Simulation summary

Measurements on SiO2 (P42/mnm) at ambient pressure find an optical gap of 8.75 eV (single crystal, 290 K, optical absorption threshold). HSE03 gives SiO2 (space group P3121) (at 9 GPa) a theoretical smallest direct gap of 7.983 eV.

PBE+D3(BJ) predicts that SnSe2 (space group P63mc) (on the lattice of SnS2) has a mean distance to the nearest neighbour of 2.677 Å and a mean distance from the Se site to its 3 nearest neighbours of 2.678 Å.

PET-OMAD-S (machine-learned potential) gives Ti3MoN2 (space group Imm2) (remark: without LO-TO splitting) a highest zone-center phonon frequency of 656 cm-1.

DFT-PBEsol gives PbSnPF (space group Amm2) (remark: doubtful: it includes the strain energy of another functional's geometry) a formation energy of -0.6 eV/atom.

DFT-PBEsol predicts that carobbiite (KF) (+1.5% uniaxial strain along [111], other dimensions held) has an energy relative to the unstrained cell of 0.318 meV/atom and a uniaxial stress, positive in tension of 0.766 GPa.

PET-OMat-S (machine-learned potential) predicts that MnNiC2O6 (space group R-3) has a shear modulus (Hill average) of 53.33 GPa, a Young's modulus (Hill average) of 137.7 GPa, an elastic constant C11 of 226.8 GPa, an elastic constant C12 of 80.48 GPa, an elastic constant C13 of 69.38 GPa and an elastic constant C33 of 131.7 GPa.

DFT (LDA) predicts that TiS2 (space group P-3m1) (+1.5% biaxial strain in the (0001) plane) has a lowest optical phonon at the zone centre (negative if imaginary) of 168.5 cm⁻¹.

PET-OMat-S (machine-learned potential) predicts that ordered CeTe0.5S0.5 (space group P4/mmm) (+0.5% biaxial strain in the (100) plane) has a volume of 29 Å³/atom.

DFT-PBE predicts that MgPb (space group P4/mmm) (+3.6% biaxial strain in the (001) plane) has a volume of 27 Å³/atom.

PBE+D3(BJ) predicts that ordered AlSe0.5S0.5 (space group P-6m2) (+4.5% biaxial strain in the (0001) plane) has a theoretical smallest direct gap of 1.378 eV.

PBE+D3(BJ) predicts that TaReS2Se2 (space group R3m) has a theoretical band gap of 0.0 eV.

RPBE+D3+SOC gives CuAu-ordered GaP0.5As0.5 a volume of 22 Å³/atom.